Compound; Space group; Case; Method; Remark; Calculated band gap [eV]; measured
layered perovskite Sr₂TiO₄; -; at the r2SCAN geometry; PBEsol-1/2; -; 3.38; band gap 3.52 eV (powder, 295 K, diffuse reflectance)
Ba3Gd2P4S16; Pbcn; -; hybrid DFT (HSE06); -; 3.47; -
Tl₂Hg₃Se₄; C2/c; -; HSE06, corrected for spin-orbit coupling; -; 2.02; optical gap 1.57 eV (at an unstated temperature)
high-temperature GeS₂; -; -; hybrid DFT (HSE06); it relaxed far from the starting structure; 3.52; GeS2 (phase not stated): band gap 3.4 eV
KCl; -; -; DFT (r2SCAN); -; 5.84; band gap 8.5 eV
KNbO3; Pm-3m; -; PBE+D3; -; 1.56; -
ZnO; -; -; DFT (LDA); -; 0.80; band gap 3.2 eV (300 K)
CrCl₃; C2/m; -; optB88-vdW; -; 1.61; optical gap 3.1 eV (monoclinic layered, optical transmission)
zinc-blende BeSe; F4̄3m; at the r2SCAN geometry; DD-r²SCANH with spin-orbit coupling; -; 3.93; band gap 4.3 eV (adamantine, 300 K)
ScSI; Pmmn; -; PBE0; -; 3.56; -
half-Heusler ZrCoSb; -; -; r²SCANh; -; 1.71; -
scheelite-type PbMoO₄; -; at the r2SCAN geometry; QSGW with the vertex; -; 4.75; -
LiF; -; -; AM05; -; 9.00; band gap 13.6 eV (direct)
α-NaVO₃; -; -; DFT (LDA); -; 3.21; band gap 3.1 eV (powder, 295 K, diffuse reflectance)
monoclinic EuPO₄; -; -; hybrid DFT (HSE06); -; 2.95; -
rock-salt CsF; -; -; B3LYP; -; 7.32; band gap 9.9 eV (rocksalt)
Na₂CdSnS₄; C2; -; HSE06, corrected for spin-orbit coupling; -; 3.06; -
In₄Te₃; Pnnm; structure from r2SCAN with the rVV10 vdW correction; G0W0@r²SCAN, plus r²SCAN's shift by spin-orbit coupling; -; 0.55; band gap 0.46 eV
2H-MoSe₂; -; structure from r2SCAN with the rVV10 vdW correction; G0W0@HSE06; -; 1.39; band gap 1.1 eV (n-type)
KV₂O₄(IO₃)₃; Ima2; at the r2SCAN geometry; HSE06 with spin-orbit coupling; -; 2.80; -
defect chalcopyrite CdGa2S4; I-4; on the r2SCAN structure; HSE06 with spin-orbit coupling; -; 3.27; "band gap 3.44 eV (298 K, direct; nature of gap disputed, absorption)"
Cd4As2I3; Pa-3; -; DFT (PBEsol); -; 1.34; -
Nowotny–Juza LiCdP; -; at the r2SCAN geometry; G0W0@PBE; -; 1.21; band gap 1.3 eV (half-Heusler)
AuSe; C2/m; -; HSEsol; -; 0.32; band gap 0.7 eV (β, bulk)